zinc-blende HfC [F-43m], at 12 GPa by DFT (LDA) → volume 14.3 Å³ per atom
SnGe2Si2 [Cm], (001) biaxial strain, ε = +1.5% by GFN1-xTB (tight binding) → energy relative to the unstrained cell 3.873 meV/atom, mean in-plane stress, positive in tension 1.657 GPa
wüstite (iron(II) oxide), (001) biaxial strain, ε = +1% by DFT-PBEsol → calculated band gap 0.00 eV
NbSeTe [P-6m2], P-6m2 configuration, 30% heteroatomic pairs by DFT (LDA) (remark: doubtful) → density of states within about 0.4 eV of the Fermi level 0.811 states/eV per atom
orthorhombic ZnGeN2 [Pna21], +3% biaxial strain in the (001) plane by DFT-PBEsol → lattice constant a 5.623 Å, lattice constant b 6.613 Å, lattice constant c 5.118 Å, density 5.795 g/cm³, mean distance to the nearest neighbour 1.929 Å, shortest distance from Ge to its first shell of neighbours 1.885 Å; vs experiment: ZnGeN2 (ordered orthorhombic, wurtzite-derived, Pna21): a = 6.44, b = 5.467, c = 5.191 Å (Pna21 setting, x-ray diffraction, on the paper's own axes)
LuTiAl2O6 [P4/mmm], under an applied pressure of 2.5 GPa by DFT-PBE → lattice constant a 5.146 Å, lattice constant c 3.637 Å, density 6.427 g/cm³, mean distance to the nearest neighbour 1.969 Å, mean distance from the Ti site to its 12 nearest neighbours 2.569 Å
BaSrTa2O6 [P4/mmm], +1.6% [100] uniaxial strain by rSCAN (remark: doubtful: the k-mesh, or the interpolation on it, may be too coarse) → density of states at the Fermi level 0.236 states/eV per atom
Pb2SiSe4 [P21/c], +0.75% biaxial strain in the (001) plane by DFT-PBEsol → calculated smallest direct gap 1.533 eV